According to r²SCAN, Hf2InC MAX phase [P63/mmc] has a ΔE_f of -0.85 eV/atom.
Measurements on CaCrF6 (R-3) find a = 5.336, c = 14.153 Å (diffraction). At the GGA-PBEsol level, CaCrF6 [R-3] shows a lattice parameter c of 14.06 Å, a theoretical density of 2.711 g/cc and a ⟨d_NN⟩ of 1.874 Å.
When ZnSe (F-43m) is measured, the volume is 22.76 Å³/atom (diffraction). At the Stillinger-Weber (force field) level, ZnSe [P4_2/mnm] shows a mean atomic volume of 25.2 Å^3/atom.
According to r²SCAN, ordered FrMnBr0.5Cl2.5 [Amm2] (+0.8% [100] uniaxial strain) (remark: not the ground state) has a lowest zone-center optical phonon frequency (negative if imaginary) of 24.47 cm-1.
At the GGA-PBEsol level, In2S3 [R-3c] (-3% biaxial strain in the (11-20) plane, other dimensions held) shows a lowest zone-center optical phonon frequency (negative if imaginary) of 61.17 cm-1.
According to PBEsol+SOC, Nb2CoIr3 [R-3m] has a net magnetization of 0.08 Bohr magnetons per atom.
According to HSE06+BSE, BaAl2B2O7 [R32] has a binding energy E_b of the lowest-energy direct exciton of 1.204 eV, an E_X (lowest bright state) of 5.222 eV and a n_BSE(589 nm) of 1.647.
At the LDA level, GaB2P3 [P3m1] ((0001) plane strained biaxially by -0.8%) (remark: doubtful: the k-mesh, or the interpolation on it, may be too coarse) shows a mean biaxial stress (tension positive) of -1.985 GPa.
At the r2SCAN+rVV10 level, KHI2 [C2/c] shows a ⟨d⟩ from the K site to its 2 NNs of 3.080 Å.
According to HSE, Ti3Bi [P6_3/mmc] has an average DOS within approximately ±0.4 eV of the Fermi level of 0.953 states/eV per atom and a maximum zone-centre vibrational frequency of the computational cell of 265.6 cm-1.
According to HSE, ordered Pt3Si0.5Ge1.5 [C2/m] (+0.8% [100] uniaxial strain) has an average DOS within approximately ±0.2 eV of the Fermi level of 0.298 states/eV per atom, an E(ε) − E(0) of 0.440 meV per atom and a uniaxial stress σ (positive in tension) of 1.107 GPa.
At the GGA-PBEsol level, Na2CaPbBr6 [R3] (remark: doubtful) shows a harmonic mean of the directional hole effective masses of 2.105 m0.